First-principles data

* GaSnH5 (Immm, #71): r2SCAN-L DOS near E_F (about ±0.2 eV) 0.163 states/eV per atom
* VO2 (Fmm2, #42): LDA (remark: doubtful: the cell isn't fully relaxed) cell volume per atom 9.8 Å³ per atom; vs measured: VO2 (P21/c): volume 9.79 Å³/atom (diffraction)
* Zn6AgZr (P4/mmm, #123): HSE06 DOS near E_F (about ±0.2 eV) 0.234 states/eV per atom
* CuRbC2 (P42/mmc, #131): r2SCAN polycrystalline shear modulus in the Voigt-Reuss-Hill approximation 13.99 GPa, modulus of elasticity (Hill average) 36.47 GPa, elastic stiffness constant C11 171.5 GPa, elastic stiffness constant C12 4.35 GPa, elastic stiffness constant C13 8.53 GPa
* alpha-V2Mg2O7 (P21/c, #14), under uniaxial strain of -3% in the [010] direction: PET-OMAD-S (machine-learned potential) cell volume per atom 11.6 Å³ per atom; vs measured: unstrained V2Mg2O7 (P21/c): volume 11.74 Å³/atom (diffraction)
* Nb3Si5C8 (P3m1, #156): SevenNet-l3i5 (machine-learned potential) (remark: without LO-TO splitting) highest optical phonon frequency at Γ 805 cm^-1
* GeGaBiSe (P3m1, #156): rev-vdW-DF2 cell volume per atom 28.3 Å³ per atom
* GaHgCl4 (P-1, #2), under an applied pressure of 1 GPa: HSE06+D3 a-axis length 6.351 Å, lattice parameter b 6.418 Å, unit-cell edge length c 9.197 Å, ρ 4.280 g/cm³, average distance from each atom to its closest neighbor 2.234 Å, smallest first-neighbour distance of gallium 2.153 Å
* SrBa2Cl6 (P-62m, #189): PBEsol effective mass of electrons 0.57 m₀
* C8H9N3O2S2 (P-1): HSE06+D3(BJ) calculated E_g^dir 3.593 eV, polycrystalline shear modulus in the Voigt-Reuss-Hill approximation 5.97 GPa, modulus of elasticity (Hill average) 15.51 GPa, Poisson's ratio from the Hill-averaged bulk and shear moduli 0.299
* ZrCu (Cm, #8): EAM (force field) (remark: doubtful: it relaxed to a cell whose proportions differ from the given one's by over 8%) cell volume per atom 18.2 Å³ per atom
* PbGeBr4 (C2/m, #12): HSE06 calculated E_gap 2.97 eV